Computed values

Calculations on rhombohedral Ta2ZnC (space group R-3m) with DFT-r2SCAN yield a C13 of 116.5 GPa, a C33 of 286.7 GPa, a C44 of 114.1 GPa, a VRH Poisson's ratio of 0.279, a longitudinal wave velocity of the polycrystalline aggregate of 5.066 km/s and an aggregate shear-wave velocity VS of 2.805 km/s. With DFT-r2SCAN, we obtain for Hf3VFe4 (space group P4/mmm) (remark: doubtful) a C13 of 80.19 GPa, a C33 of 255.6 GPa, a C44 of 60.10 GPa, a maximum atom-resolved spin moment of 2.404 μ_B, an orbital magnetic moment μL of the most magnetic species of 0.028 μ_B and a VRH Poisson's ratio of 0.262. Measurements on Fe3GeTe2 (P63/mmc) find an ordered moment of 1.625 μB (for Fe, saturation moment per Fe at 0 K). With r2SCAN+rVV10, we obtain for Fe3GeTe2 (space group P63/mmc) a C13 of 9.73 GPa, a C33 of 46.97 GPa, a C44 of 12.52 GPa, a maximum atom-resolved spin moment of 2.806 μ_B and a VRH Poisson's ratio of 0.295. Calculations on tetragonal IrPd (space group I4_1/amd) with DFT-r2SCAN yield a C13 of 218.7 GPa, a C33 of 423.9 GPa, a C44 of 145.4 GPa, a VRH Poisson's ratio of 0.310, a longitudinal wave velocity of the polycrystalline aggregate of 5.096 km/s and an aggregate shear-wave velocity VS of 2.673 km/s. Calculations on tetragonal ordered In0.5Ga0.5Se (space group P4/mmm) with DFT-PBEsol yield a C13 of 50.51 GPa, a C33 of 101.4 GPa, a C44 of 17.40 GPa, a VRH Poisson's ratio of 0.349, a longitudinal wave velocity of the polycrystalline aggregate of 3.738 km/s and an aggregate shear-wave velocity VS of 1.799 km/s. Calculations on trigonal InSbSSe2 (space group P3m1) with rev-vdW-DF2 yield a C13 of 17.85 GPa, a C33 of 42.66 GPa, a C44 of 9.92 GPa, a median optical excitation energy of 2.857 eV and a VRH Poisson's ratio of 0.312. With DFT-PBEsol, we obtain for rhombohedral Li3CrO3H3 (space group R3) a C13 of 24.09 GPa, a C33 of 60.02 GPa, a C44 of 18.01 GPa, a VRH Poisson's ratio of 0.279, a longitudinal wave velocity of the polycrystalline aggregate of 6.006 km/s and an aggregate shear-wave velocity VS of 3.323 km/s. Calculations on tetragonal KGaPbS4 (space group I-4) with DFT-PBEsol yield a C13 of 10.95 GPa, a C33 of 18.96 GPa, a C44 of 7.65 GPa, a VRH Poisson's ratio of 0.283, a longitudinal wave velocity of the polycrystalline aggregate of 2.758 km/s and an aggregate shear-wave velocity VS of 1.517 km/s. With DFT-PBEsol, we obtain for trigonal BaGd2Se3 (space group P-3m1) (cell parameters taken from BaLa2Se3) a C13 of 26.53 GPa, a C33 of 71.74 GPa, a C44 of 38.85 GPa, a maximum atom-resolved spin moment of 6.783 μ_B, a VRH Poisson's ratio of 0.205 and a longitudinal wave velocity of the polycrystalline aggregate of 3.497 km/s. Calculations on Pd6NiBi (space group P4/mmm) with DFT (LDA) yield a C13 of 175.8 GPa, a C33 of 203.3 GPa, a C44 of 70.87 GPa, a maximum atom-resolved spin moment of 0.526 μ_B, a magnetocrystalline anisotropy energy (MAE, easy axis positive) of -0.043 meV atom⁻¹ and a volumetric magnetocrystalline anisotropy Kmc (positive for easy axis, negative for easy plane) of -0.471 MJ/m³. With DFT-r2SCAN, we obtain for tetragonal Ba2OsN2 (space group I4/mmm) a C13 of 40.56 GPa, a C33 of 129.9 GPa, a C44 of 16.89 GPa, a VRH Poisson's ratio of 0.315, a longitudinal wave velocity of the polycrystalline aggregate of 3.733 km/s and an aggregate shear-wave velocity VS of 1.941 km/s. Calculations on trigonal AlSnO3 (space group P-31m) with DFT-PBEsol yield a C13 of 54.37 GPa, a C33 of 158.6 GPa, a C44 of 24.00 GPa, a VRH Poisson's ratio of 0.314, a longitudinal wave velocity of the polycrystalline aggregate of 6.064 km/s and an aggregate shear-wave velocity VS of 3.161 km/s. With DFT-r2SCAN, we obtain for hexagonal BaSc2Al2O7 (space group P6_3/m) (under 4.5 GPa pressure) a C13 of 95.94 GPa, a C33 of 298.3 GPa, a C44 of 67.91 GPa, a VRH Poisson's ratio of 0.305, a longitudinal wave velocity of the polycrystalline aggregate of 7.859 km/s and an aggregate shear-wave velocity VS of 4.163 km/s. Calculations on tetragonal Cu2Al (space group I4/mmm) (cell parameters taken from Ni2Al) with DFT-r2SCAN yield a C13 of 211.4 GPa, a C33 of 199.1 GPa, a C44 of 160.3 GPa, an aggregate shear-wave velocity VS of 2.696 km/s and a Debye temperature from elastic constants of 403.9 K. With DFT-r2SCAN, we obtain for hexagonal YPtP (space group P-6m2) a C13 of 79.69 GPa, a C33 of 167.4 GPa, a C44 of 56.81 GPa, a VRH Poisson's ratio of 0.320, a longitudinal wave velocity of the polycrystalline aggregate of 4.834 km/s and an aggregate shear-wave velocity VS of 2.486 km/s. With DFT-PBEsol, we obtain for tetragonal CoPtNi2 (space group P4/mmm) a C13 of 190.2 GPa, a C33 of 329.6 GPa, a C44 of 151.4 GPa, a maximum atom-resolved spin moment of 1.778 μ_B, a magnetocrystalline anisotropy energy (MAE, easy axis positive) of -0.423 meV atom⁻¹ and a volumetric magnetocrystalline anisotropy Kmc (positive for easy axis, negative for easy plane) of -5.799 MJ/m³.